## ZnMg3Ca (space group P21/m), (010) surface plane, 8.5 Å thick
GGA-PBEsol results
calculated band gap: 0.00 eV

## Bi4Cd3MgNa2Rb2 (space group Fmm2)
r²SCAN results
remark: doubtful: the gap is so narrow that the bands may be crossed or inverted
calculated band gap: 0.06 eV

## imiterite HgAg2S2, (010) surface plane, 7.9 Å thick
HSE results
calculated band gap: 1.66 eV

## TaWVC3 (space group P3m1), (11-20) surface plane, 9.2 Å thick
HSE results
calculated band gap: 0.00 eV

## LaBiO3 (space group R-3), (0001) surface, 9.9 Å film
r²SCAN results
calculated band gap: 1.72 eV

## FeCaO3 (space group Pnma), (100) surface plane, 5.3 Å thick
PBEsol+DMFT results
calculated band gap: 0.98 eV

## Hg4Ag2Pd3 (space group Fmm2)
r²SCAN results
calculated band gap: 0.00 eV

## CuTi2H2 (space group I4/mmm)
HSEsol results
calculated band gap: 0.00 eV

## ReZnF6 (space group R-3), (11-20) surface plane, 7.8 Å thick
r²SCAN results
calculated band gap: 1.56 eV

## Ir, (311) surface plane, 13.9 Å thick
HSE results
calculated band gap: 0.00 eV
expt.: bulk Ir (Fm-3m): band gap = 0 eV (a metal, no gap)

## Ag2Pt7 (space group P-31m)
HSEsol results
calculated band gap: 0.00 eV

## V4NiCoSe8 (space group P-1)
AM05 results
calculated band gap: 0.00 eV